Lu3Ru9Ga2B4 [P6/mmm] by r2SCAN meta-GGA => calculated bandgap 0.0 eV
B4O4F4 [I4/mmm] by an optimally tuned hybrid => calculated bandgap 11.9 eV
Yb₂MgI₆ [P-31m] by r2SCAN+rVV10 => calculated bandgap 0.8 eV
MgAl₃ZrN₅ [R3m] by HSE06 hybrid DFT => calculated bandgap 2.7 eV
monoclinic GeAs [C2/m] by HSE06 hybrid DFT => calculated bandgap 1.0 eV; vs measured: band gap = 0.8 eV (monoclinic layered, single crystal, 77 K, scanning tunnelling spectroscopy)
orthorhombic ZnSnN2 [Pna21] by HSE06 hybrid DFT => calculated bandgap 1.3 eV
cubic double perovskite Ba₂BiTaO₆ by r2SCAN+rVV10 => calculated bandgap 2.9 eV; vs measured: Ba2BiTaO6 (R-3): band gap = 3.2 eV (film, 40 nm, optical absorption)
RbInSn₂Te₆ [P1] by HSE06 hybrid DFT => calculated bandgap 1.6 eV
Zn2AlAsTe2 [P3m1] by HSE06 with spin-orbit coupling => calculated bandgap 1.4 eV
Li₂CoH₇ [Imm2] by HSE06 hybrid DFT => calculated bandgap 4.1 eV
Cs₃AgS₂ [R-3c] by HSE06 hybrid DFT => calculated bandgap 3.1 eV
ZnNi3O4 [Pm-3m] by HSE06 hybrid DFT => calculated bandgap 3.7 eV